Compound  Symmetry  System  Functional  Remark  Result  lab value
GeF2 (germanium difluoride)  P212121  Sn atom occupying a Ge lattice site (Sn(Ge)), 12.5% Sn substitution  hybrid DFT (HSE06)  -  calculated widest DOS gap near the Fermi level EF 5.095 eV; calculated energy gap between occupied and unoccupied states 5.095 eV  -
molybdenum(VI) oxide-II  -  P atom occupying a Mo lattice site (P(Mo)), 12.5% P substitution  hybrid DFT (HSE06)  -  calculated widest DOS gap near the Fermi level EF 2.316 eV; calculated energy gap between occupied and unoccupied states 2.316 eV; net μ_spin per cell 1 μ_B; largest atomic spin magnetic moment 0.653 μ_B  undoped MoO3 (orthorhombic alpha-MoO3, Pnma): band gap 3.2 eV
K2CdO2  Pbcn  Sr substituting for K, 1 in 16  DFT-PBEsol  -  calculated widest DOS gap near the Fermi level EF 1.296 eV; calculated energy gap between occupied and unoccupied states 0.000 eV  -
AcHLiSb  P3m1  neutral Ac-site vacancy (V(Ac)), 32 atoms per supercell  DD-r2SCANH  -  calculated widest DOS gap near the Fermi level EF 1.638 eV; calculated energy gap between occupied and unoccupied states 0.000 eV  -
ordered Mg0.125Zn0.875S0.625Te0.375  Cm  Al atom occupying a Zn lattice site (Al(Zn)) (site 4 of 7), 1/14 substitution  hybrid DFT (HSE06)  -  calculated widest DOS gap near the Fermi level EF 1.798 eV; calculated energy gap between occupied and unoccupied states 0.000 eV  -
CuBSSe  I212121  neutral Cu vacancy, 32-atom cell  hybrid DFT (HSE06)  -  calculated widest DOS gap near the Fermi level EF 2.675 eV; calculated energy gap between occupied and unoccupied states 0.000 eV  -
CoLa2NiO6  R-3  Sn atom occupying a Ni lattice site (Sn(Ni)), 1/4 substitution  hybrid DFT (HSE06)  -  calculated widest DOS gap near the Fermi level EF 2.550 eV; calculated energy gap between occupied and unoccupied states 0.000 eV; net μ_spin per cell 4 μ_B; largest atomic spin magnetic moment 1.420 μ_B  -
ordered YIn1.5Al1.5N4  P-4  neutral In-site vacancy (V(In)) (site 1 of 2), 32 atoms per supercell  DFT (r2SCAN)  -  calculated widest DOS gap near the Fermi level EF 0.784 eV; calculated energy gap between occupied and unoccupied states 0.784 eV  -
ordered Ga0.625Al0.375Sb  Cm  -  DFT-PBEsol  -  calculated widest DOS gap near the Fermi level EF 0.385 eV; calculated energy gap between occupied and unoccupied states 0.385 eV  -
O1-NiO2  P-3m1  Se substituting for O, 1 in 18  HSE06+D3(BJ)  -  calculated widest DOS gap near the Fermi level EF 1.399 eV; calculated energy gap between occupied and unoccupied states 1.399 eV  -
H6Mg2Sr  P4/mmm  neutral Mg-site vacancy (V(Mg)), 72 atoms per supercell  DD-r2SCANH  doubtful: the moment doesn't fit the electron count, so bands are partly filled on this k-mesh  calculated widest DOS gap near the Fermi level EF 2.034 eV; calculated energy gap between occupied and unoccupied states 0.000 eV; net μ_spin per cell 1 μ_B; largest atomic spin magnetic moment 0.738 μ_B  -
K2TlInO4  P2/m  neutral Tl vacancy, 32-atom cell  DFT (r2SCAN)  -  calculated widest DOS gap near the Fermi level EF 1.734 eV; calculated energy gap between occupied and unoccupied states 0.000 eV  -
spinel silicon nitride  -  Pd atom occupying a Si lattice site (Pd(Si)) (6-fold site), 4.17% Pd substitution  DFT-PBEsol  -  calculated widest DOS gap near the Fermi level EF 2.770 eV; calculated energy gap between occupied and unoccupied states 2.770 eV  undoped Si3N4 (γ, spinel, Fd-3m): band gap 5.05 eV
SSb2Te2  -  As atom occupying a Te lattice site (As(Te)) (site 1 of 4) in a sheet, 1/8 substitution  hybrid DFT (HSE06)  -  calculated widest DOS gap near the Fermi level EF 0.982 eV; calculated energy gap between occupied and unoccupied states 0.000 eV  -
bromellite (beryllium oxide)  -  -  DSH  -  calculated widest DOS gap near the Fermi level EF 11.39 eV; calculated energy gap between occupied and unoccupied states 11.39 eV  band gap 10.6 eV
In3SbTe6  P21/m  Se substituting for Te (site 1 of 6), 1 in 24  r2SCAN+D3(BJ)  -  calculated widest DOS gap near the Fermi level EF 0.228 eV; calculated energy gap between occupied and unoccupied states 0.228 eV  -
delafossite copper indium oxide  -  Ni atom occupying an In lattice site (Ni(In)), 1/7 substitution  hybrid DFT (HSE06)  -  calculated widest DOS gap near the Fermi level EF 1.183 eV; calculated energy gap between occupied and unoccupied states 0.000 eV; net μ_spin per cell 1 μ_B; largest atomic spin magnetic moment 1.712 μ_B  -
Y4HfZrO10  P-1  F substituting for O (site 4 of 5), 1 in 20  hybrid DFT (HSE06)  -  calculated widest DOS gap near the Fermi level EF 4.291 eV; calculated energy gap between occupied and unoccupied states 1.502 eV; net μ_spin per cell 1 μ_B; largest atomic spin magnetic moment 0.202 μ_B  -
AgCl6InLi2  R3  neutral In interstitial (In(i)), 30 atoms per supercell  hybrid DFT (HSE06)  -  calculated widest DOS gap near the Fermi level EF 1.127 eV; calculated energy gap between occupied and unoccupied states 0.000 eV  -
Mg3O7Zn4  Imm2  In atom occupying a Mg lattice site (In(Mg)) (site 2 of 2), 1/6 substitution  hybrid DFT (HSE06)  -  calculated widest DOS gap near the Fermi level EF 2.349 eV; calculated energy gap between occupied and unoccupied states 0.000 eV  -
FeGa3 (iron trigallide)  P42/mnm  In atom occupying a Ga lattice site (In(Ga)) (3-fold site), 1/24 substitution  PBE0  -  calculated widest DOS gap near the Fermi level EF 1.565 eV; calculated energy gap between occupied and unoccupied states 1.565 eV  -
GdAlO3  Imma  N substituting for O (5-fold site), 1 in 24  hybrid DFT (HSE06)  -  calculated widest DOS gap near the Fermi level EF 2.598 eV; calculated energy gap between occupied and unoccupied states 2.232 eV; net μ_spin per cell 57 μ_B; largest atomic spin magnetic moment 6.996 μ_B  undoped GdAlO3 (Pnma): optical gap 7.08 eV (host exciton energy)
CsCuCdSe2  Cmme  Bi substituting for Se, 1 in 12  hybrid DFT (HSE06)  -  calculated widest DOS gap near the Fermi level EF 1.609 eV; calculated energy gap between occupied and unoccupied states 0.000 eV  -
Cu2ZnSnS4  I-42m  Se substituting for Cu, 1 in 10  hybrid DFT (HSE06)  -  calculated widest DOS gap near the Fermi level EF 1.090 eV; calculated energy gap between occupied and unoccupied states 0.000 eV  -